{"formula": "LiLaC2N4", "sg": "No. 11", "xc": "r2SCAN", "calculated electronic band gap [eV]": 3.51}
{"formula": "CoBa3O5", "sg": "No. 140", "xc": "derived from the RPA on the spins' coupling (on r2SCAN+U's orbitals)", "remark": "too small to rank the orders", "RPA energy of the ferromagnetic state relative to the most stable antiparallel order [meV per magnetic atom]": 0.0}
{"formula": "GaCuMn", "sg": "No. 194", "xc": "PBEsol+DMFT at 600 K with a fixed double counting, paramagnetic", "energy gap from paramagnetic DMFT [eV]": 0.0, "largest equal-time local moment along one axis in DMFT [μB]": 3.53, "largest dynamically screened local magnetic moment along a single axis in the paramagnetic phase (DMFT) [μB]": 3.34}
{"formula": "CaGeTe2", "sg": "No. 166", "xc": "r2SCAN", "bulk modulus K [GPa]": 45}
{"formula": "InYS3", "sg": "No. 11", "xc": "r2SCANh", "cell volume per atom [A^3/atom]": 27.8}
{"formula": "NiAsO3", "sg": "No. 1", "xc": "derived from the RPA on the spins' coupling (on r2SCAN+U's orbitals)", "RPA energy of the ferromagnetic state relative to the most stable antiparallel order [meV per magnetic atom]": 6}
{"formula": "Ga2K2Sb2O7", "sg": "No. 164", "case": "(0001) surface", "xc": "r2SCAN", "γ_surf [J/m^2]": 0.25}
{"formula": "Fe2MoB4", "sg": "No. 71", "xc": "r2SCAN", "cell volume per atom [A^3/atom]": 8.4, "observed": "volume 8.47 Å³/atom (diffraction)"}